Computed values

At the r²SCAN+U level, Cu2FeF6 (P-1) shows a magnetization M of 0.11 μ_B/atom.
According to HSE06, Mo2O3 (molybdenum sesquioxide) (R-3c) has a magnetization M of 0.00 μ_B/atom.
At the r²SCAN level, Ca4Ge5O24Sr4Ti3 (P1) shows a magnetization M of 0.00 μ_B/atom.
At the r²SCAN level, BaPtTe3Zn (P2/m) shows a magnetization M of 0.00 μ_B/atom.
According to r²SCAN, B12H10Mg (Imma) has a magnetization M of 0.00 μ_B/atom.
According to r²SCAN, Cd2O5Sc2 (C2/m) has a magnetization M of 0.00 μ_B/atom.
According to r²SCAN, C2Mn2Ti2V (I4/mmm) has a magnetization M of 0.00 μ_B/atom.
According to r²SCAN+rVV10, MoS4 (molybdenum tetrasulfide) (P1) has a magnetization M of 0.00 μ_B/atom.
At the r²SCAN level, NiSi (nickel monosilicide) (P6/mmm) (remark: the magnetic order is undecided) shows a magnetization M of 0.06 μ_B/atom.
At the r²SCAN+U level, Lu2NiO4 (Fd-3m) shows a magnetization M of 0.00 μ_B/atom.
At the r²SCAN level, GeRuO3 (R-3) shows a magnetization M of 0.00 μ_B/atom.
At the r²SCAN level, Ni4O14PbTl3 (Pmma) (remark: the magnetic order is undecided) shows a magnetization M of 0.05 μ_B/atom.
According to r²SCAN, O5Sr4Zn (C2/m) has a magnetization M of 0.00 μ_B/atom.
According to r²SCAN, anhydrite (CaSO4) (Cmcm) has a magnetization M of 0.00 μ_B/atom.
At the r²SCAN+rVV10 level, Co2B2O3Se3 (P1) (remark: the magnetic order is undecided) shows a magnetization M of 0.01 μ_B/atom.
According to r²SCAN, InLa2Ni2 (Pbam) has a magnetization M of 0.00 μ_B/atom.
According to r²SCAN+U, Gd2Mo2O7 (I41/a) has a magnetization M of 1.64 μ_B/atom. As measured, Gd2Mo2O7 (cubic pyrochlore, Fd-3m) has a saturation moment per atom of 1.436 μB (powder, 2.5 K, magnetisation).
According to r²SCAN, GaSi2 (Pmna) has a magnetization M of 0.00 μ_B/atom.
At the r²SCAN level, Ba2MgN3Sm (C2/m) (remark: 4f moments left out) shows a magnetization M of 0.00 μ_B/atom.
At the r²SCAN+rVV10 level, Li16Ba3Te11 (P4/mmm) shows a magnetization M of 0.00 μ_B/atom.
At the r²SCAN+rVV10 level, Al2HfS5 (C2/m) shows a magnetization M of 0.00 μ_B/atom.
At the r²SCAN level, CrNiSi2 (C2/m) shows a magnetization M of 0.00 μ_B/atom.
According to rev-vdW-DF2, Cl3LiSTi (P-3) has a magnetization M of 0.00 μ_B/atom.
At the r²SCAN+U level, CrWO4 (P-421m) shows a magnetization M of 0.67 μ_B/atom.
At the PBEsol level, Be2Ca3Si3 (Cmcm) shows a magnetization M of 0.00 μ_B/atom.
At the r²SCAN+rVV10 level, CoInIrS4 (Imma) shows a magnetization M of 0.00 μ_B/atom.
According to r²SCAN, Ca3La2N4 (C2/c) has a magnetization M of 0.00 μ_B/atom.
According to r²SCAN, CoPd2Zr (P4/mmm) (remark: the magnetic order is undecided) has a magnetization M of 0.20 μ_B/atom.
At the r²SCAN level, BaO4SrZr (P21/c) shows a magnetization M of 0.00 μ_B/atom.
At the r²SCAN level, Ni2VW (P21/m) shows a magnetization M of 0.00 μ_B/atom.
According to r²SCAN, SnGe2 (P63/mmc) has a magnetization M of 0.00 μ_B/atom.
According to r²SCAN+U+rVV10, Ti2SnO4 (I41/a) has a magnetization M of 0.00 μ_B/atom.